First-principles data

TiNi3Al2 (space group P-3m1) by r2SCAN+rVV10 → computed band gap 0.00 eV
rhombohedral HoSbTe₃ (space group R3̄m, No. 166) by HSE06 (remark: 4f levels left out) → computed band gap 1.11 eV
monoclinic InAl₂P₃ (indium aluminum phosphide) (space group Cc, No. 9) by HSE06 → computed band gap 2.32 eV
monoclinic MnBO₃ (space group C2/c, No. 15) by HSE06 → computed band gap 2.59 eV
tetragonal BiScSe (bismuth scandium selenide) (space group P4/nmm, No. 129) by HSE06 → computed band gap 0.00 eV
RbInO (space group C2/m) by HSE06 → computed band gap 1.17 eV
CuInTe2 (space group I-42d) by HSEsol → computed band gap 1.05 eV; vs experimental value: band gap = 1.06 eV
orthorhombic TmAlO₃ by HSE06 (remark: 4f levels left out) → computed band gap 7.89 eV
RbSnO(AsO4) (space group Pna21) by HSE06 → computed band gap 4.25 eV
sulvanite-type Cu₃TaS₄ by HSEsol → computed band gap 2.92 eV; vs experimental value: band gap = 2.75 eV (sulvanite)
PbCu2SiS4 (space group P3221) by an optimally tuned hybrid with spin-orbit coupling → computed band gap 1.65 eV; vs experimental value: PbCu2SiS4 (α, trigonal): band gap = 1.69 eV
Tl3AsSe4 (space group Pnma) by DD-RSH-CAM with spin-orbit coupling → computed band gap 1.35 eV